Calculated properties

In6Se5S, sheet, +2% uniaxial strain along a shortest lattice vector | CHGNet 0.3.0 (machine-learned potential) | strain energy 0.706 meV per atom | in-plane uniaxial stress (+ tensile, − compressive) 0.280 N/m
NiCu3 (space group C2/m) | DFT-PBE | electronic density of states near the Fermi level (within about 0.2 eV) 0.515 states/eV per atom
PtSi4C4Sn (space group R3m) | rev-vdW-DF2 (remark: doubtful: the gap is so narrow that the bands may be inverted) | electron effective mass m* 1.00 m₀
ordered W0.5Mo0.5Se1.5Te0.5, 2D sheet, uniaxially strained by +0.75% along a shortest lattice vector | rev-vdW-DF2 (remark: doubtful) | ionisation energy 5.51 eV
ordered Ge0.875Sn0.125 (space group P3m1), (0001)-plane biaxial strain: +1% | DFT-PBEsol | lattice parameter a 4.128 angstrom | cell parameter along the c axis 13.38 angstrom | density 5.271 g/cm³ | ⟨dNN⟩ 2.493 angstrom | minimum first-shell distance around Ge 2.462 angstrom | distance from Ge to its farthest first-shell neighbor 2.635 angstrom
AsVSe4 (space group P-6m2) | PBE+D3(BJ) | electron spin polarization in an energy window around EF -26.23 % | maximum local spin moment 0.913 μ_B
HfGeO4 (hafnium germanate) (space group P-4m2) | MACE-MPA-0 (machine-learned potential) | average volume per atom 10.8 Å3/atom [experimental value: HfGeO4 (I41/a): volume 10.34 Å³/atom (diffraction)]
Cu2InGaO4 (space group P-3m1) | DFT-r2SCAN | bulk modulus K 153 GPa
anatase (titanium dioxide), external pressure of 2 GPa | DFT-PBE | average volume per atom 11.6 Å3/atom [experimental value: TiO2 (I41/amd) at ambient pressure: volume 11.17 Å³/atom (diffraction)]
InBN2 (space group P3m1) | PET-OMat-S (machine-learned potential) | formation enthalpy 0.14 eV atom⁻¹
ordered Mg0.5Zn0.5O (space group P3m1), ε_biax = +2% in the (0001) plane, all other strains zero | PBEsol+D3 (remark: without LO-TO splitting) | highest phonon wavenumber at q = 0 (without LO–TO splitting) 525 1/cm
BiSnSbTe4, 2D sheet, -1.5% in-plane biaxial strain | HSE06@PBE | computed smallest direct gap 1.065 eV
Sn2GeSe6, sheet, +3% biaxial strain in its plane | DFT-PBE (remark: without LO-TO splitting) | highest phonon wavenumber at q = 0 (without LO–TO splitting) 252 1/cm
ordered Si3.5Ge0.5C3 (space group R3m), external pressure of 4 GPa | DFT (LDA) | average volume per atom 11.4 Å3/atom
SnGaNiMn (space group F-43m) | PET-OMat-S (machine-learned potential) | average volume per atom 16.2 Å3/atom
spinel sodium tungstate, ε_biax = +2.4% in the (001) plane, all other strains zero | HSE06@PBE | computed band gap 6.29 eV
ordered PbZr0.5Ti0.5O3 (space group I4/m), (110)-plane biaxial strain: +2% | PET-OMat-S (machine-learned potential) | average volume per atom 13.8 Å3/atom
Fe5Mn3 (space group Cmm2), external pressure of 6 GPa | DFT-PBEsol | electronic density of states near the Fermi level (within about 0.2 eV) 1.298 states/eV per atom | electron spin polarization in an energy window around EF 41.48 % | maximum local spin moment 2.105 μ_B
ordered W0.5Mo0.5SeTe (space group P-6m2), ε_biax = +1.5% in the (0001) plane, all other strains zero | rSCAN (remark: doubtful: the gap is so narrow that the bands may be inverted) | hole effective mass (harmonic mean over directions) 0.598 m₀
WMoS4 (space group C2/m), at 1.5 GPa | PET-OMAD-S+D3(BJ) (machine-learned potential) | average volume per atom 16.1 Å3/atom
ordered Hg0.5Cd0.5CO3 (space group R-3) | DFT-PBE | hole effective mass (harmonic mean over directions) 1.732 m₀
rock-salt lutetium bismuthide (space group Fm-3m), +1.6% axial strain in the [111] direction | PBEsol+D3(BJ) | average volume per atom 27.7 Å3/atom
PdPtCs4C4 (space group P-3m1) | PET-OMat-S (machine-learned potential) | average volume per atom 30.2 Å3/atom
antifluorite Mg2Sn (space group Fm-3m) | r2SCAN+D3(BJ) | average volume per atom 25.2 Å3/atom [experimental value: volume 25.80 Å³/atom (diffraction)]
SnTi2TaSe8 (space group P2/m), external pressure of 4 GPa | PBE+D3(BJ) (remark: doubtful) | electronic density of states near the Fermi level (within about 0.4 eV) 0.360 states/eV per atom
ordered In0.5Ga0.5N (space group Cm) | GLLB-SC | hole effective mass (harmonic mean over directions) 0.253 m₀
SiGe (space group Pmma), -0.8% uniaxial strain along [001] | GW (G₀W₀@PBE) | computed smallest direct gap 1.052 eV
AgW3 (space group R-3m) | DFT-PBEsol | formation enthalpy 0.46 eV atom⁻¹
Cu (space group Fm-3m), at 1.5 GPa | BLYP | electronic density of states near the Fermi level (within about 0.2 eV) 0.292 states/eV per atom | Fermi velocity averaged over the Fermi surface 11.47 10⁵ m/s
ordered Zn0.5Hg0.5Se0.5Te0.5 (space group Pmm2), with the lattice vectors of CdHgSeTe | PET-OMat-S (machine-learned potential) | bulk modulus K 24 GPa
ordered ScGa0.5Al0.5O3 (space group R3) | DFT-r2SCAN | bulk modulus K 196 GPa
ordered CdS0.5Se0.25Te0.25 (space group Cm) | DFT-PBEsol | average volume per atom 27.6 Å3/atom